Cd5STe4 [I4/mmm] was studied in PBE, where its volume equals 27.5 Å³ per atom. TiSi2O6 [C2/c] was studied in HSE06, where its theoretical band gap equals 5.09 eV. ZnTe [F-43m] (-0.5% biaxial strain in the (001) plane) was studied in PET-MAD-S 1.6 (machine-learned potential), where its energy relative to the unstrained cell equals 0.295 meV/atom and its mean in-plane stress, positive in tension equals -0.332 GPa. copper gallium telluride (CuGaTe2) [R3m] was studied in rev-vdW-DF2, where its formation energy equals 0.00 eV per atom. When CuGaTe2 (I-42d) is measured, the formation enthalpy is -168.2 kJ/mol, or -0.4358 eV/atom. A 2D slab of Re2WS3Se3 (strained +1% along both in-plane axes) was studied in PBEsol (remark: doubtful), where its ionization potential equals 4.54 eV. Within PBE, GeSi2O6 [C2] (biaxially strained by +1.6% in the (001) plane) is found to have an energy relative to the unstrained cell of 1.272 meV/atom and a mean in-plane stress, positive in tension of 1.199 GPa. Within RPBE, NaPb [P4/mmm] is found to have a volume of 30.5 Å³ per atom. When NaPb (I41/acd) is measured, the volume is 31.04 Å³/atom (diffraction). rutile GeO2 (biaxially strained by +1.5% in the (001) plane) was studied in PBE (remark: doubtful), where its mean electronic relative permittivity equals 4.627 and its long-wavelength refractive index (mean over directions) equals 2.151. Experiment gives unstrained GeO2 (P42/mnm) an electronic permittivity of 4.4 (along c). Experiment gives unstrained GeO2 (tetragonal, rutile, P42/mnm) a refractive index of 2.05.